Q: What does DFT-PBE give for GaYN2 (Cm)?
A: The volume per atom is 14.7 Å³/atom.

Q: What does MACE-MPA-0 (machine-learned potential) give for Zn6S5Te (P3m1)?
A: The volume per atom is 21.6 Å³/atom.

Task: estimate the DFT-PBEsol result for HfTa2C3 (Immm) (+2.25% biaxial strain in the (001) plane).
Answer: volume per atom 11.7 Å³/atom

Q: What does PBE+U give for KMnInF6 (Imma)?
A: The volume per atom is 19.0 Å³/atom.

Task: estimate the DFT-PBEsol result for ScBiFe2O6 (R3).
Answer: volume per atom 10.9 Å³/atom

Q: What does DFT-r2SCAN give for Mg4SnSiO8 (P3m1)?
A: The volume per atom is 11.2 Å³/atom.

Task: estimate the DFT (LDA) result for Al7InN4P4 (Cm).
Answer: volume per atom 15.0 Å³/atom

Q: What does PET-OMat-S (machine-learned potential) give for rutile NiF2 (P42/mnm)?
A: The volume per atom is 11.5 Å³/atom.
Measurements on it find a volume of 11.11 Å³/atom (diffraction).

Q: What does PET-OMat-S (machine-learned potential) give for WNbMo2 (C2/m)?
A: The volume per atom is 16.4 Å³/atom.

Task: estimate the DFT-PBEsol result for PdNiP (P-62m).
Answer: volume per atom 12.2 Å³/atom

Task: estimate the DFT-PBEsol result for ordered Sn0.5Si0.5O2 (P21) (-0.75% uniaxial strain along [001]).
Answer: volume per atom 18.0 Å³/atom

Q: What does DFT-PBE give for rutile FeF2 (+1% uniaxial strain along [100])?
A: The volume per atom is 12.5 Å³/atom.
In experiments on unstrained FeF2 (P42/mnm), the volume is 12.17 Å³/atom (diffraction).

Q: What does DFT-PBE give for LaCdGe (P-6m2)?
A: The volume per atom is 26.1 Å³/atom.

Task: estimate the DFT (LDA) result for ordered Ga0.75Al0.25N (P3m1) (-0.5% biaxial strain in the (0001) plane).
Answer: volume per atom 10.8 Å³/atom

Task: estimate the PBE+D3 result for Zn7S5Se2 (I-4m2).
Answer: volume per atom 20.9 Å³/atom

Task: estimate the PET-MAD-S 1.6 (machine-learned potential) result for LaAgTa2O7 (I-4m2) (+2% uniaxial strain along [110]).
Answer: volume per atom 14.8 Å³/atom